Calculated properties

When Nd₆OsTe₂ in P6̄2m is calculated with r²SCAN+rVV10 (remark: 4f levels left out), the computed VBM–CBM gap is 0.00 eV.

We ran r²SCAN on Ti₂Si in P6̄2m and found that its computed VBM–CBM gap is 0.00 eV.

We ran DD-r²SCANH with spin-orbit coupling on CuZn₂GaS₄ in I4̄2m and found that its computed VBM–CBM gap is 2.98 eV.

We ran HSEsol on Cs₄PrSc₃P₈S₂₈ in C2 (remark: 4f levels left out) and found that its computed VBM–CBM gap is 3.14 eV.

We ran r²SCAN on YNi₂Si₂ in I4/mmm and found that its computed VBM–CBM gap is 0.00 eV.

We ran HSE06 on Na₂UO₂(BO₃) in Cmcm and found that its computed VBM–CBM gap is 3.57 eV.

When TbSb₃Te₆ in P2₁/m is calculated with HSE06 (remark: 4f levels left out), the computed VBM–CBM gap is 0.69 eV.

When CuGa2O4 in I41/amd is calculated with r²SCAN+U, the computed VBM–CBM gap is 1.53 eV. In the lab, CuGa2O4 (amorphous) shows an optical gap of 3.59 eV (film, as-deposited by RF sputtering, not crystallized, Tauc plot).

When Ti₇NbV₁₆O₃₂ in I4̄2m is calculated with r²SCAN+U, the computed VBM–CBM gap is 0.54 eV.

When 2H-YCuO₂ is calculated with r²SCAN, the computed VBM–CBM gap is 2.96 eV. Measurements on YCuO2 (phase not stated) find an optical gap of 3.5 eV.

We ran r²SCAN+rVV10 on BaIn2Sb4 in Pnma and found that its computed VBM–CBM gap is 0.40 eV. Experiment gives it a band gap of 0.1 eV (approximate).

When AlAsO₄ in Pbcn is calculated with HSE06, the computed VBM–CBM gap is 2.76 eV.

When AgAlO₂ in Pna2₁ is calculated with HSE06, the computed VBM–CBM gap is 2.37 eV. Experimentally, AgAlO2 (Pna21) has an optical gap of 2.8 eV (give or take 0.1, at an unstated temperature, by diffuse reflectance, on a powder).

We ran DD-r²SCANH with spin-orbit coupling on KTlO in C2/m and found that its computed VBM–CBM gap is 2.56 eV.

We ran HSE06 on AgAlSiSe₄ in I4̄ and found that its computed VBM–CBM gap is 3.15 eV.

When Sr24Hf3WO32 in P4/mmm is calculated with HSE06, the computed VBM–CBM gap is 1.57 eV.